formula; space group; system; expt.; theory; remark; calculated energy band gap [eV]
RbAuI3; C2/m; on the r2SCAN+rVV10 structure; band gap = 1.11 eV (distorted double perovskite, monoclinic, powder absorption spectroscopy); DD-RSH-CAM; without spin–orbit coupling, which may invert its bands; 1.04
T′-Nd2CuO4; I4/mmm; r2SCAN+U relaxed structure; -; LC-ωPBE; 4f levels left out; 7.22
corundum-type Mg4Ta2O9; P-3c1; on the r2SCAN structure; -; DD-r2SCANH with spin-orbit coupling; -; 7.29
CsSmCdSe3; Cmcm; based on the r²SCAN-rVV10 crystal structure; band gap = 2.47 eV (single crystal, (010) face); LAK; 4f levels left out; 2.75
KCN; Pmmn; -; -; r2SCAN-L; -; 5.30
SnGeS3; P21/c; on the r2SCAN+rVV10 structure; band gap = 2.23 eV; HISS; -; 2.50
Na2In2SiS6; Cc; single point on the r2SCAN geometry; band gap = 3.27 eV (monoclinic); HSE06 with spin-orbit coupling; -; 3.46
Fe4O5; Cmcm; -; -; r2SCANh; -; 0.00
YVO4; I4_1/amd; -; band gap = 3.8 eV (zircon, single crystal, optical absorption and reflectance); r2SCANh; -; 4.26
HgF2; Fm-3m; -; -; GGA-PBE; -; 0.93
KSi2P3; C2/c; single point on the r2SCAN geometry; -; HSE; -; 1.68
Eu2W3O12; C2/c; -; -; HSE06+D3; D3 may have made this false; 3.47